Calculated properties

trigonal SrZn$_2$N$_2$ in P-3m1, No. 164, (11-20) face, t$_{film}$ = 5.4 Å
functional: r2SCAN
computed band gap E$_g$: 0.32 eV
measured: bulk SrZn2N2 (P-3m1): band gap 1.6 eV (powder)